DFT results

| Formula | Space group | Case | Functional | Result | expt. |
|---|---|---|---|---|---|
| WNbVSi6 | P2 | -2.4% uniaxial strain along [001] | GGA-PBE | cell length a 4.660 Å; b-axis length 6.520 Å; c-axis lattice parameter 4.577 Å; ρ 6.769 g/cm³; average nearest-neighbor distance 2.519 Å; shortest center-to-vertex distance in the Nb coordination polyhedron 2.585 Å | - |
| PbGeCSi | P3m1 | at 1.5 GPa | rev-vdW-DF2 | cell length a 3.573 Å; c-axis lattice parameter 21.61 Å; ρ 6.673 g/cm³; average nearest-neighbor distance 2.222 Å; shortest center-to-vertex distance in the Ge coordination polyhedron 2.312 Å; d_max from Ge to its first coordination shell 2.448 Å | - |
| Al3B2P2As3 | R3m | - | GGA-PBE | cell length a 3.726 Å; c-axis lattice parameter 46.57 Å; ρ 3.463 g/cm³; average nearest-neighbor distance 2.199 Å; shortest center-to-vertex distance in the As coordination polyhedron 2.090 Å; d_max from As to its first coordination shell 2.489 Å | - |
| ReMn5Pt2 | P4/mmm | -1.5% biaxial strain in the (001) plane | GGA-PBE | cell length a 3.719 Å; c-axis lattice parameter 7.443 Å; ρ 13.73 g/cm³; average nearest-neighbor distance 2.622 Å; shortest center-to-vertex distance in the Pt coordination polyhedron 2.620 Å; d_max from Pt to its first coordination shell 2.641 Å | - |
| Al₉CoY | P6₃/mmc | - | GGA-PBE | cell length a 7.476 Å; c-axis lattice parameter 7.940 Å | - |
| cotunnite (lead(II) chloride) | Pnma | +4.5% biaxial strain in the (001) plane | r²SCAN | cell length a 8.004 Å; b-axis length 4.754 Å; c-axis lattice parameter 8.808 Å; ρ 5.511 g/cm³; average nearest-neighbor distance 2.825 Å; shortest center-to-vertex distance in the Pb coordination polyhedron 2.772 Å | PbCl2 (Pnma): a = 7.605 Å (compiled crystal data, on the paper's own axes); unstrained PbCl2 (Pnma): density = 5.81 g/cm³ |
| AlB5As6 | Amm2 | at 0.5 GPa | PBE+D3(BJ) | cell length a 6.877 Å; b-axis length 3.453 Å; c-axis lattice parameter 18.35 Å; ρ 4.044 g/cm³; average nearest-neighbor distance 1.981 Å; shortest center-to-vertex distance in the As coordination polyhedron 1.885 Å | - |
| Pt₄GeSi₃ | Pm | -1% uniaxial strain along [010] | GGA-PBEsol | cell length a 5.651 Å; b-axis length 3.587 Å; c-axis lattice parameter 5.993 Å; ρ 12.81 g/cm³; average nearest-neighbor distance 2.433 Å; shortest center-to-vertex distance in the Ge coordination polyhedron 2.506 Å | - |
| BiZnBa₂Sb | Ima2 | +2.4% biaxial strain in the (100) plane | GGA-PBE | cell length a 7.061 Å; b-axis length 14.78 Å; c-axis lattice parameter 7.518 Å; ρ 5.680 g/cm³; average nearest-neighbor distance 3.093 Å; shortest center-to-vertex distance in the Bi coordination polyhedron 2.906 Å | - |
| CeB₆ (cerium hexaboride) | Pm3̄m | -0.5% uniaxial strain along [111] | GGA-PBE | cell length a 4.115 Å; ρ 4.886 g/cm³; average nearest-neighbor distance 1.831 Å; shortest center-to-vertex distance in the Ce coordination polyhedron 3.008 Å; d_max from Ce to its first coordination shell 3.028 Å; mean transverse strain ε_trans 0.158 % | unstrained CeB6 (CaB6 type (D21), Pm-3m): a = 4.14 Å; unstrained CeB6 (cubic, Pm-3m): density = 4.87 g/cm³ |
| Mg₂Li | P3̄m1 | +1.5% uniaxial strain along [11-20] | GGA-PBEsol | cell length a 3.139 Å; c-axis lattice parameter 15.11 Å; ρ 1.414 g/cm³; average nearest-neighbor distance 3.069 Å; shortest center-to-vertex distance in the Li coordination polyhedron 3.025 Å; d_max from Li to its first coordination shell 3.195 Å | - |
| Bi₃Te₂Se | P3m1 | -2.4% biaxial strain in the (0001) plane | PBE+D3(BJ) | cell length a 4.259 Å; c-axis lattice parameter 23.95 Å; ρ 8.483 g/cm³; average nearest-neighbor distance 3.018 Å; shortest center-to-vertex distance in the Te coordination polyhedron 3.039 Å; d_max from Te to its first coordination shell 3.473 Å | - |
| SnS₂ (tin disulfide) | I4̄2d | -1.2% biaxial strain in the (001) plane | GGA-PBE | cell length a 6.065 Å; c-axis lattice parameter 9.979 Å; ρ 3.308 g/cm³; average nearest-neighbor distance 2.434 Å; shortest center-to-vertex distance in the S coordination polyhedron 2.434 Å; d_max from S to its first coordination shell 2.434 Å | unstrained SnS2 (P-3m1): density = 4.5 g/cm³ (288 to 298 K) |
| MnCu₂F₈ | P2₁/c | - | PBE+U | cell length a 5.484 Å; b-axis length 4.639 Å; c-axis lattice parameter 10.96 Å; interaxial angle β in the conventional cell 106.0 ° | - |
| chalcopyrite zinc tin phosphide | - | +1.5% uniaxial strain along [001] | GGA-PBEsol | cell length a 5.596 Å; c-axis lattice parameter 11.45 Å; ρ 4.558 g/cm³; average nearest-neighbor distance 2.406 Å; shortest center-to-vertex distance in the Sn coordination polyhedron 2.522 Å; d_max from Sn to its first coordination shell 2.522 Å | unstrained ZnSnP2 (I-42d): a = 5.65, c = 11.3 Å; unstrained ZnSnP2 (chalcopyrite, I-42d): density = 4.52 g/cm³ (298 K, X-ray) |
| NiCo₂MnC₂ | C222 | - | GGA-PBE | cell length a 4.868 Å; b-axis length 8.404 Å; c-axis lattice parameter 8.241 Å | - |